Calculated properties

scheelite-type CaMoO4 in I41/a
functional: revPBE+D3
electronic permittivity: 3.91

weissbergite (TlSbS2) in P-1
functional: PBEsol
lattice constant a: 6.058 Å
lattice constant b: 6.280 Å
lattice constant c: 11.689 Å
cell angle α: 102.54 degrees
cell angle β: 96.73 degrees
cell angle γ: 104.95 degrees
experiment: a = 6.123, b = 6.293, c = 11.838 Å (on the paper's own axes)

ZnMoO4 in P-1
functional: r²SCAN+D3
remark: D3 may have made this false
static dielectric constant: 8.3
experiment: static permittivity = 8.67 (ceramic, microwave frequency)

B2 CuZn
functional: vdW-DF2
volume: 14.5 Å³ per atom
experiment: volume = 12.77 Å³/atom (diffraction)